First-principles data

With GGA-PBEsol, we obtain for antiperovskite K3BrO a mean atomic volume of 27.7 Å³ per atom. With r²SCAN, we obtain for A15 Zr3Sn a mean atomic volume of 22.4 Å³ per atom. Experiment gives it a volume of 22.31 Å³/atom (diffraction). With GGA-PBEsol, we obtain for CuPt-ordered In0.5Ga0.5P a S-wave velocity of the polycrystalline material of 2.978 km/s and an elastic-constant Debye temperature T_D of 348.4 K. With GFN1-xTB (tight binding), we obtain for 3C-SiC (at 3 GPa) a hole conductivity effective mass (directional harmonic mean) of 0.726 m_e. Measurements on SiC (3C, F-43m) at ambient pressure find a hole mass of 0.45 m_e.